crystal	space group	system	method	remark	result	lab value
HfMo2S8	C2/m	-	DFT-HSE06	-	theoretical VBM–CBM gap 0.0 eV	-
GeSiO₃	P2/c, no. 13	-	DFT-r2SCAN	-	electron effective mass 1.50 m_e	-
Cr₂Ta₅	R3̄m, no. 166	-0.75% biaxial strain parallel to (0001)	DFT-PBEsol	-	mean density of states in a window of roughly ±0.2 eV centred on EF 1.113 states/eV per atom; total energy per atom referenced to zero strain 1.977 meV atom⁻¹; mean in-plane stress σ∥ (positive = tensile) -2.286 GPa	-
Pb₂BaRb₂Te₄	C2/m, no. 12	in the Cs₂BaPb₂Te₄ lattice	DFT-HSE06	-	theoretical lowest direct band-gap energy E_dir 1.396 eV	-
ordered Co₂Ge₀.₅Si₀.₅	P4/mmm, no. 123	-	DFT-PBEsol	-	mean density of states in a window of roughly ±0.2 eV centred on EF 1.508 states/eV per atom; spin polarization P close to the Fermi level -47.57 %; highest spin moment of any atom 0.324 Bohr magnetons	-
ordered BeSiP₁.₅As₀.₅	P1, no. 1	P1 configuration, 58% heteroatomic pairs	r2SCAN+rVV10	doubtful: it includes the strain energy of another functional's geometry	total energy with respect to the C2-ordered phase 42.16 meV atom⁻¹	-
C8H8Br4	P21/c	at 1.5 GPa	PET-OMat-S+D3(BJ) (machine-learned potential)	without LO-TO splitting	highest Γ-point phonon frequency 3057 cm^-1	-
CS2	P42/mnm	at 1.5 GPa	PET-MAD-S 1.6+D3(BJ) (machine-learned potential)	-	softest optical mode frequency at q = 0 (negative if unstable) 89.00 cm^-1	-
ordered VPtS₃Te₀.₅Se₀.₅	P1, no. 1	spin-restricted	DFT-r2SCAN	doubtful: it includes the strain energy of another functional's geometry	ΔE with respect to the FM-initialized state 286.9 meV per V atom	-
CTe₂	Pbcn, no. 60	-	PET-MAD-S 1.6+D3(BJ) (machine-learned potential)	-	softest optical mode frequency at q = 0 (negative if unstable) 19.27 cm^-1	-
VTiAs2	Pmc21	-	MACE-MPA-0 (machine-learned potential)	-	softest optical mode frequency at q = 0 (negative if unstable) 49.93 cm^-1	-
Na4Co7O16	P21	-	DFT-r2SCAN	-	bulk modulus K 120 GPa	-
Ni₃MgLi₂H₉	P3̄m1, no. 164	+3% biaxial strain parallel to (0001)	DFT-HSE06	-	theoretical VBM–CBM gap 0.0 eV	-
CdSn₄PbSe₆	P2/m, no. 10	-	optB88-vdW	-	mean atomic volume 28 Å³/atom	-
NbCs₂I₆	Fm3̄m, no. 225	-2.4% biaxial strain parallel to (110)	DFT (LDA)	doubtful: a missing or small moment may come from starting with too little spin, or none	mean density of states in a window of roughly ±0.2 eV centred on EF 1.036 states/eV per atom	-
Sn₄NiCuZrHf	Pmm2, no. 25	in the HfZrCuAgSn₄ lattice	DFT-r2SCAN	-	mean density of states in a window of roughly ±0.2 eV centred on EF 0.596 states/eV per atom	-
BiS2	C2/m	+1.6% uniaxial strain along [001], other dimensions held	r2SCAN+D3(BJ)	doubtful	harmonic average of the effective mass of holes over crystal directions 0.325 m_e	-
FeF4	I-42m	-	HSE06+D3(BJ)	-	mean atomic volume 14 Å³/atom	-
PtNiTa	C2/m, no. 12	pressurized to 3 GPa	DFT-PBEsol	-	mean density of states in a window of roughly ±0.4 eV centred on EF 0.508 states/eV per atom	-
SiSe₂	P2₁/c, no. 14	-1% [010] uniaxial strain	MACE-MPA-0 (machine-learned potential)	-	mean atomic volume 29 Å³/atom	unstrained SiSe2 (Ibam): volume 28.25 Å³/atom (diffraction)
Ca4Hf3O10	I4/mmm	-	DFT-r2SCAN	-	formation energy per atom -3.5 eV per atom	-
In₂AlN₂P	P3m1, no. 156	[112̄0]–[11̄00] shear strain: +1.12%	BLYP	-	theoretical VBM–CBM gap 0.0 eV	-
PdV₃	Pm3̄m, no. 221	-	AM05	-	formation energy per atom 0.0 eV per atom	-
Al₂W₅C₃	R3̄m, no. 166	pressurized to 15 GPa	DFT-r2SCAN	-	cell length a 2.963 Å; unit cell dimension c 47.76 Å; calculated density 13.85 g/cm3; average nearest-neighbour interatomic distance 2.221 Å; shortest W–neighbor distance in the first coordination shell 2.081 Å; longest W–X distance (X = first-shell neighbor) 2.153 Å	-
PbNi₃	Pm3̄m, no. 221	in the Pd₃Pb lattice	PBEsol+SOC	-	highest spin moment of any atom 0.000 Bohr magnetons	-
ReNi4Pd2Zn	P-4m2	-	DFT (LDA)	-	mean density of states in a window of roughly ±0.2 eV centred on EF 0.792 states/eV per atom	-
Al₅Sc₄Mg	P4/mmm, no. 123	-1.5% biaxial strain parallel to (001)	mBEEF	-	mean density of states in a window of roughly ±0.2 eV centred on EF 0.525 states/eV per atom	-
Sr₂GeO₄	Ama2, no. 40	-	DFT-PBEsol	-	theoretical lowest direct band-gap energy E_dir 3.207 eV	-
AgCN	P6mm, no. 183	-	PET-MAD-S 1.6+D3(BJ) (machine-learned potential)	doubtful: it relaxed to a cell whose proportions differ from the given one's by over 8%; without LO-TO splitting	highest Γ-point phonon frequency 2247 cm^-1	AgCN (R3m): highest zone-centre phonon 2164 cm⁻¹ (powder, infrared spectroscopy)
BeLi₂SiTe₄	Ama2, no. 40	-	BEEF-vdW	doubtful: it includes the strain energy of another functional's geometry	formation energy per atom -0.4 eV per atom	-
ordered In₀.₄Ga₀.₆P₀.₈As₀.₂	Cm, no. 8	pressurized to 6 GPa	evGW@r2SCAN	-	theoretical VBM–CBM gap 2.0 eV	-
Sc₂GeO₂	I4/mmm, no. 139	-	BEEF-vdW	-	mean density of states in a window of roughly ±0.2 eV centred on EF 0.290 states/eV per atom	-